First-principles data

Compound	Symmetry	System	Theory	Remark	Result	lab value
anatase TiO2	I41/amd	-0.8% uniaxial strain along [001]	Buckingham (force field)	without LO-TO splitting	top optical phonon 823 cm-1	unstrained TiO2 (anatase, I41/amd): highest zone-centre phonon 639 cm⁻¹ (powder, Raman)
TiPdNiAu	I-4m2, tetragonal	-	SevenNet-0 (machine-learned potential)	without LO-TO splitting	top optical phonon 190 cm-1	-
Ti3Co2Cu	P4/mmm, tetragonal	-1.5% biaxial strain parallel to (001)	DFT-PBEsol	-	net moment 0.2 μB/atom	-
Cu2Br3Cl	Pm	-	BEEF-vdW	doubtful: it relaxed to a cell whose proportions differ from the given one's by over 8%	density of states within about 0.2 eV of the Fermi level 0.628 states/eV per atom; spin polarisation near the Fermi level -8.83 %; largest spin moment on one atom 0.409 μB	-
Sc2GeSb2Te7	P-3m1, trigonal	+2% biaxial strain parallel to (0001)	r2SCAN+rVV10	without LO-TO splitting	top optical phonon 229 cm-1	-
CaInO6I	P312, trigonal	-	r2SCAN+D3(BJ)-ATM	-	static permittivity 9	-
TlZnInCl6	P312	-	TASK	-	hole mass (harmonic mean over directions) 0.931 m_e	-
GaZn2Ge	R3m, rhombohedral	-	DFT-HSE06	doubtful: it includes the strain energy of another functional's geometry	energy of formation 0.2 eV/atom	-